NaCl-type GaN, (110) biaxial strain, ε = -0.75% / r2SCAN+rVV10 / volume: 9.2 Å³ per atom [measured: unstrained GaN (P63mc): volume = 11.52 Å³/atom (diffraction)]